Compound  Symmetry  System  Method  Remark  Result  measured
Sr2Sb2O2S3  C2/m  +1.2% biaxial strain in the (001) plane  DFT (PBEsol)  -  minimum optical phonon frequency ω_min at the Γ point (imaginary modes negative) -37.22 1/cm  -
MgMnPt2  #65  -  r2SCAN meta-GGA  -  average DOS within approximately ±0.4 eV of the Fermi level 0.261 states/eV per atom; spin polarisation near the Fermi level -9.28 %; highest Γ-point phonon frequency of the simulation cell 310.0 1/cm; maximum atom-resolved spin moment 4.165 μB  -
MnIrCoGe  #216  at p = 3 GPa  r2SCAN meta-GGA  -  minimum optical phonon frequency ω_min at the Γ point (imaginary modes negative) 185.5 1/cm  -
GaS  R-3m  -  evGW@r2SCAN  -  calculated band-gap energy 2.9 eV  GaS (3-layer polytype, R-3m): band gap = 2.55 eV (film, room-temperature photoluminescence)
La2NbAsO8  #119  +1% (100) biaxial strain  BEEF-vdW  -  volume per atom 16 Å³/atom  -
K2Na2Cu4TeSe3  #8  -  PET-OMAD-S+D3(BJ) (machine-learned potential)  -  bulk modulus B0 45 GPa  -
Ti2GeAsTe2  #115  using the Ti2SiAsTe2 cell parameters  r2SCAN+D3(BJ)  -  minimum optical phonon frequency ω_min at the Γ point (imaginary modes negative) 71.11 1/cm  -
Ti3O  #167  -  MS0  -  calculated band-gap energy 0.0 eV  -
Cu2SiS2Te  #44  -  HSE06 hybrid DFT  -  calculated band-gap energy 1.6 eV  -
NbCo2Pt  #225  -  DFT (PBEsol)  without LO-TO splitting  top zone-centre optical mode 185 1/cm  -
TaV2S5Se  #156  -  HSE06+D3(BJ)  -  spin polarisation near the Fermi level -10.90 %; maximum atom-resolved spin moment 1.105 μB  -
ordered AlAs0.5Sb0.5  #129  -  PET-OMat-S (machine-learned potential)  without LO-TO splitting  top zone-centre optical mode 236 1/cm  -
LuCuSi  #186  +1% (0001) biaxial strain  r2SCAN meta-GGA  without LO-TO splitting  top zone-centre optical mode 318 1/cm  -
Hf2ZrSe5S  Cm  -  PET-MAD-S 1.6 (machine-learned potential)  -  Hill shear modulus 31.50 GPa; E_VRH 77.22 GPa; highest Γ-point phonon frequency of the simulation cell 346.5 1/cm; mixing energy relative to Hf2ZrS6 and Hf2ZrSe6 in the Cm structure 1.121 meV/atom; Poisson's ratio (Hill) 0.226; longitudinal sound velocity vl (polycrystalline) 3.714 km s⁻¹  -
AgCa2Br5  C2/c  -  r2SCAN meta-GGA  -  electron effective mass m* 0.35 m₀  -
MgRuCuSn  #216  -  BEEF-vdW  without LO-TO splitting  top zone-centre optical mode 263 1/cm  -
ZnPt2Si2  #12  -  r2SCAN meta-GGA  -  average DOS within approximately ±0.2 eV of the Fermi level 0.262 states/eV per atom; isotropically averaged Drude plasma energy 4.425 eV; ρ × λ (directional average) 18.04 10⁻¹⁶ Ω m²  -
Mg2GeO4  #121  -  r2SCAN meta-GGA  -  total (electronic + ionic) dielectric constant 5  -
Y2ScInN4  #65  +1.2% (001) biaxial strain  PBE0  -  calculated minimum vertical band gap 2.538 eV  -
Sn2Pt2S6TeSe  #8  -  r2SCAN meta-GGA  doubtful: it includes the strain energy of another functional's geometry  mixing energy relative to SnPtS3Se and SnPtS3Te in the P3m1 structure -1.710 meV/atom  -
CuAu-ordered CuInS2  P-4m2  -  PET-OMAD-S (machine-learned potential)  -  volume per atom 21 Å³/atom  CuInS2 (I-42d): volume = 21.22 Å³/atom (diffraction)
perovskite SrFeO3  -  +1.5% (110) biaxial strain  HSE06 hybrid DFT  without LO-TO splitting  top zone-centre optical mode 526 1/cm  unstrained SrFeO3 (cubic perovskite, Pm-3m): highest zone-centre phonon = 559 cm⁻¹ (300 K, far-infrared ellipsometry)
ordered Hg0.25Zn0.75Te  #160  -  MACE-MPA-0+D3(BJ) (machine-learned potential)  -  minimum optical phonon frequency ω_min at the Γ point (imaginary modes negative) 22.19 1/cm  -
BeHgZn3S3Te2  #8  -  DFT (PBEsol)  -  electron effective mass m* 0.12 m₀  -
MgPd2Cu  P4/mmm  -  DFT (PBEsol)  -  average DOS within approximately ±0.2 eV of the Fermi level 0.217 states/eV per atom; average band velocity magnitude at EF 7.778 10⁵ m/s; Hill shear modulus 55.37 GPa; E_VRH 146.4 GPa; single-crystal elastic constant C11 170.3 GPa; single-crystal elastic constant C12 127.2 GPa  -
Ge2ZrTiO8  #35  using the Hf2ZrTiO8 cell parameters  DFT-LDA  -  calculated band-gap energy 1.4 eV  -
Ra3SrO4  Cmmm  -  r2SCAN meta-GGA  without LO-TO splitting  top zone-centre optical mode 408 1/cm  -
vacancy-ordered double perovskite Cs2HfCl6  -  -  PET-MAD-S 1.6 (machine-learned potential)  -  volume per atom 32 Å³/atom  -
ordered Sc0.5Al0.5N  #129  at p = 4.5 GPa  SOGGA  -  volume per atom 10 Å³/atom  -
GaAlB2P4  #38  -  DFT-LDA  -  bulk modulus B0 122 GPa  -
ScZrSi2P2  #99  using the ScZrSi2As2 cell parameters  HSE06 hybrid DFT  -  minimum optical phonon frequency ω_min at the Γ point (imaginary modes negative) 68.51 1/cm  -
TaHfMo4  P-3m1  on the lattice of TaNbMo4  DFT (PBEsol)  -  phonon-limited basal-plane resistivity at 300 K 7.373 uOhm cm; phonon contribution to the c-axis resistivity at 300 K 7.214 uOhm cm; electron-phonon coupling strength λ 0.335; conduction-electron mean free path at 300 K 10.94 nm  -